DFT results

[PBE+D3(BJ)] 6H-CdI2 [P3m1], sheet, 3 layers: CBM depth below vacuum = 3.95 eV
[PBEsol] AlBN2(0 1 0) [Cm], 8.2 Å thick: CBM depth below vacuum = 2.76 eV
[r2SCAN] InAlAsSb(11-20) [P3m1], 6.5 Å thick: CBM depth below vacuum = 4.28 eV
[PBE] monoclinic Ga2O3(1 0 0), 18.2 Å thick: CBM depth below vacuum = 5.00 eV [expt.: electron affinity = 4 eV (single crystal, (100) face, photoemission spectroscopy)]